{"formula": "K2CaBr4", "sg": "I4/mmm, no. 139", "xc": "LAK", "volume [Å³/atom]": 37.5}
{"formula": "Pb5SO8", "sg": "P21/c", "case": "-2% biaxial strain in the (001) plane", "expt.": "unstrained Pb5SO8 (P21/c): volume 17.52 Å³/atom (diffraction)", "xc": "PET-OMAD-S (machine-learned potential)", "volume [Å³/atom]": 17.3}
{"formula": "C8H12P4", "sg": "P-1, no. 2", "xc": "rVV10", "volume [Å³/atom]": 12.1}
{"formula": "C18H16N2O4", "sg": "P-1, no. 2", "case": "external pressure of 4.5 GPa", "expt.": "C18H16N2O4 (P-1) at ambient pressure: volume 9.92 Å³/atom (293 K, diffraction)", "xc": "rVV10", "volume [Å³/atom]": 7.9}
{"formula": "MnIrPt6", "sg": "I4/mmm, no. 139", "case": "(001) biaxial strain, ε = +2.4%", "xc": "r²SCAN", "volume [Å³/atom]": 15.3}
{"formula": "Cs2Ag2ZrSe4", "sg": "P1, no. 1", "xc": "PET-MAD-S 1.6+D3(BJ) (machine-learned potential)", "volume [Å³/atom]": 31.3}
{"formula": "HfZrSn2As2", "sg": "P4mm", "xc": "PBEsol", "volume [Å³/atom]": 21.0}
{"formula": "rocksalt YSe", "sg": "Fm-3m, no. 225", "case": "external pressure of 3 GPa", "expt.": "YSe (Fm-3m) at ambient pressure: volume 23.76 Å³/atom (diffraction)", "xc": "LDA", "volume [Å³/atom]": 21.7}
{"formula": "MgPb4S5", "sg": "R-3m, no. 166", "case": "-1% axial strain in the [11-20] direction", "xc": "r²SCAN", "volume [Å³/atom]": 24.7}
{"formula": "H4NiO2I2", "sg": "Pmna, no. 53", "case": "external pressure of 2.5 GPa", "xc": "LDA+U", "volume [Å³/atom]": 13.4}
{"formula": "Pt2Ni3Al5", "sg": "C2/m", "case": "+3% biaxial strain in the (001) plane", "xc": "PBEsol", "volume [Å³/atom]": 13.3}
{"formula": "Ga2Al2BAs5", "sg": "Cm", "case": "Cm order with 58% unlike pairs", "xc": "HSE06", "volume [Å³/atom]": 20.7}
{"formula": "VPt2S4Te2", "sg": "C2/m, no. 12", "xc": "rev-vdW-DF2", "volume [Å³/atom]": 21.5}
{"formula": "CoPtBr6", "sg": "C2/m, no. 12", "case": "AFM stacking of FM (010) layers", "xc": "rVV10", "volume [Å³/atom]": 28.1}
{"formula": "rocksalt GaTe", "sg": "Fm-3m, no. 225", "case": "+1.5% axial strain in the [001] direction", "expt.": "unstrained GaTe (C2/m): volume 29.94 Å³/atom (diffraction)", "xc": "vdW-DF-cx", "volume [Å³/atom]": 25.9}
{"formula": "CsICl6", "sg": "R-3, no. 148", "case": "(0001) biaxial strain, ε = -3%", "xc": "r²SCAN", "volume [Å³/atom]": 29.8}